DFT results

- NiPtSi2 [No. 26], biaxially strained by +2% in the (010) plane: PET-OMat-S (machine-learned potential) strain energy per atom 8.504 meV/atom, avg. in-plane stress (+ = tension) 4.716 GPa
- TiWO4 [Cmmm], +2.4% biaxial strain in the (001) plane: CHGNet 0.3.0 (machine-learned potential) (remark: doubtful: it relaxed to a cell whose proportions differ from the given one's by over 8%) volume per atom 12 Å³ per atom
- wurtzite zinc telluride [No. 186]: GW (G0W0 from PBE) calculated energy gap 2.3 eV [measured: ZnTe (P63mc): band gap 2.3 eV (nanostructure, micro-photoluminescence of single nanowires at room temperature)]
- YPtBi [F-43m]: LDA lowest zone-centre optic mode frequency (negative when imaginary) 120.2 cm-1